DFT results

Mg$_{4}$P$_{6}$Sb$_{12}$S (I$\bar{4}$3m, #217) was studied in r²SCAN, where its lowest optical phonon frequency at Γ (imaginary shown as negative) equals -54.07 cm⁻¹.
Within r²SCAN, BaS2 (Immm) (+3.6% biaxial strain in the (010) plane, other dimensions held) is found to have a lowest optical phonon frequency at Γ (imaginary shown as negative) of 89.05 cm⁻¹.
As measured, unstrained TaFeSb (F-43m) has a thermal conductivity of 8.8 W/(m K) (polycrystal, 295 K, laser flash). half-Heusler TaFeSb (+1.6% (111) biaxial strain) was studied in r²SCAN, where its lowest optical phonon frequency at Γ (imaginary shown as negative) equals 173.6 cm⁻¹, its κ$_{l}$,avg (300 K) equals 26.17 W/(m·K), its phonon thermal conductivity κ$_{ph}$ in the plane normal to c at 300 K equals 26.06 W/(m·K), its c-axis component of the lattice thermal conductivity tensor at 300 K equals 26.41 W/(m·K) and its Tr(κ$_{L}$)/3 at 300 K with zero isotopic mass variance equals 26.42 W/(m·K).
Within HSEsol, Ta4WV (P4/mmm) is found to have a lowest optical phonon frequency at Γ (imaginary shown as negative) of 18.61 cm⁻¹.
SrGaAlS$_{4}$ (P4/nbm, #125) was studied in GGA-PBEsol, where its lowest optical phonon frequency at Γ (imaginary shown as negative) equals 58.14 cm⁻¹, its average high-frequency dielectric constant equals 5.210, its directionally averaged long-wavelength refractive index equals 2.283 and its double refraction (n$_{e}$ − n$_{o}$) equals 0.202.
Measurements on unstrained V2O5 (Pmmn) find an electronic permittivity of 4 and a refractive index of 2.42. alpha-V2O5 (Pmmn) (-1.5% biaxial strain in the (100) plane) was studied in r²SCAN, where its lowest optical phonon frequency at Γ (imaginary shown as negative) equals 62.07 cm⁻¹, its average high-frequency dielectric constant equals 5.106 and its directionally averaged long-wavelength refractive index equals 2.260.
SrPb$_{2}$Bi (P4/mmm, #123) was studied in GGA-PBEsol, where its lowest optical phonon frequency at Γ (imaginary shown as negative) equals 39.01 cm⁻¹.
Within HSE06, MnRh$_{2}$Ti (Fm$\bar{3}$m, #225) (in the unit cell of MnRh$_{2}$Ga) is found to have a lowest optical phonon frequency at Γ (imaginary shown as negative) of 210.3 cm⁻¹.